compound & symmetry & system & theory & remark & result & experimental value \\
\hline
Sn3PbO4 & I4mm & - & LDA & - & volume 17.0 Å³ per atom & - \\
PbBr2 & No. 62 & 2D sheet, 2 layers & LDA & doubtful & hole mass (harmonic mean over directions) 1.134 m_e & - \\
HfZrO4 & No. 88 & (110) slab, 7.1 Å film & HSE06@PBE & - & electron affinity 1.43 eV & - \\
TiCoSi & No. 62 & (010) slab, 3.7 Å film & LDA & - & work function 4.39 eV & - \\
In2TeS & - & 2D sheet & r²SCAN & - & calculated band gap 1.91 eV & - \\
ZnGeN2 & No. 14 & - & GGA-PBE & - & calculated band gap 1.47 eV & ZnGeN2 (Pna21): band gap = 3.2 eV \\
CuSi2N3 & Cmc21 & (110) surface, 14.2 Å film & HSE & - & electron affinity 2.00 eV & - \\
SnBiSbTe4 & No. 160 & - & r2SCAN+rVV10 & doubtful: it includes the strain energy of another functional's geometry & formation energy -0.22 eV per atom & - \\
VMnP & No. 129 & - & GGA-PBE & - & net magnetic moment 0.35 μB per atom & - \\
ScAlN2 & C2/m & (010) surface, 7.6 Å film & SevenNet-0 (machine-learned potential) & - & surface energy 2.38 J/m² & - \\
BaSrZrTiO6 & No. 25 & - & rigid-ion Morse (force field) & doubtful & bulk modulus 172 GPa & - \\
Pb3S2Se & C2/m & (100) surface, 12.9 Å film & GGA-PBE & - & mean distance to the nearest neighbour 2.823 Å; distance between the film's outermost nuclei 11.01 Å; shortest distance between two atoms 2.777 Å & - \\
Cs2ReCl6 & Fm-3m & neutral Re vacancy, 36-atom cell & GGA-PBE & - & calculated widest gap near the Fermi level 0.513 eV; calculated gap between filled and empty levels 0.000 eV & - \\
Mg2Cd2Zn3HgTe8 & Cm & - & r²SCAN & - & density 5.437 g/cm³; mean distance to the nearest neighbour 2.706 Å; lattice constant a 12.79 Å; lattice constant b 8.992 Å; lattice constant c 8.984 Å; β of the conventional cell 90.04 ° & - \\
TiVSi4 & No. 38 & (010) slab, 3.5 Å film & GGA-PBE & - & surface energy 2.01 J/m² & - \\
CsPbBr2Cl & No. 123 & - & PET-OMAD-S (machine-learned potential) & - & shear modulus (Hill average) 7.70 GPa; Young's modulus (Hill average) 20.67 GPa; highest zone-centre vibration of the computed cell 132.2 cm⁻¹; Poisson's ratio (Hill average) 0.343; longitudinal speed of sound in a polycrystal 2.648 km/s; transverse speed of sound in a polycrystal 1.296 km/s & - \\
α-GeSe & Pnma & sheet, 1 layer & LDA & - & ionization potential 4.75 eV & GeSe (orthorhombic layered, Pnma): ionisation energy = 5.48 eV (XPS) \\
CuInTe2 & No. 156 & (11-20) slab, 8.8 Å film & GGA-PBE & - & ionization potential 4.54 eV & - \\
W3MoSSe7 & No. 156 & Bi_W (site 3 of 3), 1 in 9 & PET-OMat-S (machine-learned potential) & doubtful: it includes the strain energy of another functional's geometry & substitution energy 4.40 eV & - \\
InBi & No. 129 & (001) slab, 15.0 Å film & GGA-PBE & doubtful & density of states within about 0.2 eV of the Fermi level 0.337 states/eV per atom & - \\
InGaAl2O6 & No. 8 & Pb_In, 1 in 4 & r2SCAN+rVV10 & doubtful: it includes the strain energy of another functional's geometry & substitution energy 3.45 eV & - \\
Al2Cu & - & (100)-oriented slab, about 13 Å thick, with Ni for the outermost Cu & LDA & doubtful & density of states within about 0.2 eV of the Fermi level 0.423 states/eV per atom & - \\
Te & Cmmm & (100) surface, 6.8 Å film & optB88-vdW & doubtful & density of states within about 0.2 eV of the Fermi level 0.346 states/eV per atom & - \\
Nb5C2N3 & No. 187 & neutral V_Nb (next to 6 C), 40-atom cell, from the pure elements & PET-MAD-S 1.6 (machine-learned potential) & - & formation energy 5.41 eV & - \\
MgCd4STe4 & No. 8 & Bi_Te (site 2 of 4), 1 in 20 & r²SCAN & - & lattice constant a 15.01 Å; lattice constant b 4.519 Å; lattice constant c 11.10 Å; mean distance from the doped site to its 4 nearest neighbours 2.837 Å; change in volume per atom 0.251 % & - \\
Cs2AgBiBr6 double perovskite & - & Cd_Ag, 1 in 4 & GGA-PBEsol & doubtful: the moment doesn't fit the electron count, so bands are partly filled on this k-mesh & net spin moment of the cell 0.621 μB; largest spin moment on one atom 0.060 μB & - \\
1T-HfSe2 & P-3m1 & sheet, 3 layers & PBE0@PBE & - & ionization potential 6.25 eV & - \\
α-V2O5 & - & 2D sheet, 1 layer & r2SCAN+rVV10 & - & formation energy -2.41 eV per atom & - \\
RuCuAl4 & No. 166 & neutral V_Ru, 24-atom cell, from the pure elements & LDA & doubtful: it includes the strain energy of another functional's geometry & formation energy 1.63 eV & - \\
As2Te3 & No. 12 & neutral V_Te (site 1 of 3), 30-atom cell & HSEsol & doubtful: the step to a band edge, which was taken from another method's bands, may not hold here & calculated widest gap near the Fermi level 0.413 eV; calculated gap between filled and empty levels 0.294 eV & undoped As2Te3 (monoclinic, C2/m): band gap = 1.0 eV (0 K) \\
ferroelectric LiTaO3 & R3c & (11-20) surface, 10.4 Å film & GGA-PBE & - & surface energy 1.13 J/m² & - \\
β-NaS & P63/mmc & (11-20) surface, 9.0 Å film & HSE06@PBE & - & calculated smallest direct gap 2.438 eV & - \\